Ni2PtCo2 (space group R3m)
functional: DFT (r2SCAN)
remark: doubtful: it includes the strain energy of another functional's geometry
E_form: 0.03 eV atom⁻¹

Pb3Ba (0001) surface (space group R-3m), t_film = 22.9 Å
functional: DFT (PBE)
WF: 2.77 eV

CuPt-ordered In2PAs (space group R3m)
functional: DFT (r2SCAN)
lattice parameter along the a axis: 4.245 Å
lattice parameter c: 20.82 Å

Ag6ZnSi (space group Pmm2), Li substituting for Zn, 1 in 4
functional: DFT (PBE)
lattice parameter along the a axis: 2.938 Å
b lattice parameter: 9.141 Å
lattice parameter c: 5.099 Å
average distance from the dopant site to its 12 nearest neighbors: 2.833 Å
volume change per atom: 0.072 %

ordered Sc2Se0.5S2.5, neutral S vacancy (site 1 of 5) in a sheet, 30-atom supercell, referenced to the pure elements
functional: optB88-vdW
remark: doubtful: it includes the strain energy of another functional's geometry
ΔE_f: 3.65 eV

TaNbN2 (space group P-6m2), (11-20) surface, 8.9 Å film
functional: PET-OMAD-S (machine-learned potential)
E_surf: 2.55 J/m^2

Ca3ZnCu2O6 (space group P2/m), neutral Zn-on-Cu antisite, 24-atom cell, from the pure elements
functional: MACE-MPA-0 (machine-learned potential)
ΔE_f: -0.84 eV

AlSc2YN4 (space group P2/m)
functional: PBEsol0
remark: doubtful: it includes the strain energy of another functional's geometry
mixing enthalpy with respect to Cmmm YSc3N4 and Cmmm YAl3N4: 82.65 meV/atom

LuLaO3 (001) surface (space group P2_1/m), t_film = 13.3 Å
functional: PBE+D4
IP: 3.91 eV

Pt (space group Fm-3m), (111) surface, 6.9 Å film
functional: DFT (PBE)
average nearest-neighbor distance ⟨d_NN⟩: 2.805 Å
film thickness t from the outermost nuclear positions: 4.619 Å
shortest interatomic distance: 2.805 Å

rhombohedral BiI3 (space group R-3), sheet, 1 layer
functional: DFT (LDA)
remark: doubtful: it includes the strain energy of another functional's geometry
E_form: -0.75 eV atom⁻¹

BNbS4 (space group I41/amd)
functional: MACE-MPA-0 (machine-learned potential)
C44: 39.64 GPa
max. Γ phonon freq. (computed cell): 585.6 1/cm
isotropic Poisson ratio (VRH): 0.340
polycrystalline P-wave velocity: 6.288 km s⁻¹
polycrystalline shear wave velocity: 3.095 km s⁻¹
elastic-constant Debye temperature T_D: 396.6 K

D019 Co3Nb, substitutional vanadium impurity at the Nb site, 25% V-doped
functional: DFT (PBE)
remark: doubtful
density of states within about 0.4 eV of the Fermi energy: 0.991 states/eV per atom
spin polarisation near the Fermi level: -43.06 %
net spin magnetisation per cell: 7.177 Bohr magnetons
largest atomic spin magnetic moment: 0.932 Bohr magnetons

GaSc5ZrTe2 (space group Amm2)
functional: DFT (PBE)
remark: doubtful: it includes the strain energy of another functional's geometry
mixing enthalpy with respect to P-62m Sc6GaTe2 and P-62m Zr6GaTe2: -16.83 meV/atom

VInO3 (space group R-3)
functional: DFT (PBEsol)
mean clamped-ion dielectric constant: 3.505

Na3BSe3 (space group C2/c)
functional: DFT (r2SCAN)
effective mass of electrons: 1.49 m_0

monoclinic InSe, atomically thin sheet, thickness 1 layer
functional: PBE+D3(BJ)
conduction band minimum below the vacuum level: 3.68 eV
expt.: InSe (layered, R3m): electron affinity 4.45 eV (few layers)

gamma-AlLiO2 (001) surface, t_film = 4.7 Å
functional: DFT (LDA)
conduction band minimum below the vacuum level: 2.92 eV

Ca2N (11-20) surface (space group R-3m), t_film = 3.6 Å
functional: r²SCAN+D4
remark: doubtful: it includes the strain energy of another functional's geometry
E_surf: 0.72 J/m^2

chalcopyrite GaAgSe2
functional: DFT (PBEsol)
remark: doubtful: the gap is so narrow that the bands may be inverted
effective mass of electrons: 0.04 m_0

SrC2-II (space group C2/c), neutral Sr interstitial, 24-atom cell, Sr-rich
functional: SevenNet-0 (machine-learned potential)
ΔE_f: 1.59 eV

SnCdO2, sheet
functional: hybrid DFT (HSE06)
calculated bandgap: 2.38 eV

GeSi3C3Sn (11-20) surface (space group P3m1), t_film = 6.7 Å
functional: DFT (PBE)
remark: doubtful: it includes the strain energy of another functional's geometry
E_surf: 0.85 J/m^2

Ti4SiPd (11-20) surface (space group P-6m2), t_film = 4.5 Å
functional: PET-MAD-S 1.6 (machine-learned potential)
E_surf: 1.79 J/m^2